Simulation summary

## B2 CuPd, external pressure of 12 GPa
PBEsol results
a: 2.907 Å
theoretical density: 11.48 g/cm3
mean distance to the closest neighbouring atom: 2.518 Å
shortest bond length from Cu to its first coordination sphere: 2.518 Å
longest Cu–neighbour distance in the first coordination sphere: 2.518 Å
relative volume change: -5.449 %
measured: CuPd (CsCl type, Pm-3m) at ambient pressure: a = 3.004 Å

## Ni3Sn4 (space group C2/m), -0.5% uniaxial strain along [001]
PBEsol results
a: 12.13 Å
lattice constant b: 4.042 Å
lattice parameter c: 5.162 Å
theoretical density: 8.853 g/cm3
mean distance to the closest neighbouring atom: 2.568 Å
shortest bond length from Ni to its first coordination sphere: 2.516 Å
measured: Ni3Sn4 (C2/m): a = 12.214, b = 4.06, c = 5.219 Å (diffraction, on the paper's own axes); unstrained Ni3Sn4 (C2/m): density = 8.64 g/cm³

## MnFe2Ni3 (space group P2/m), +1% biaxial strain in the (001) plane
PBE results
a: 4.385 Å
lattice constant b: 2.617 Å
lattice parameter c: 6.167 Å
theoretical density: 8.047 g/cm3
mean distance to the closest neighbouring atom: 2.489 Å
shortest bond length from Fe to its first coordination sphere: 2.435 Å

## phenacite-type germanium nitride, (0001) biaxial strain, ε = +1%
PBEsol results
a: 8.137 Å
lattice parameter c: 3.071 Å
theoretical density: 5.166 g/cm3
mean distance to the closest neighbouring atom: 1.845 Å
shortest bond length from N to its first coordination sphere: 1.844 Å
longest N–neighbour distance in the first coordination sphere: 1.862 Å
measured: unstrained Ge3N4 (P63/m): a = 8.032 Å (powder diffraction); unstrained Ge3N4 (hexagonal): density = 5.25 g/cm³ (powder, 298 K)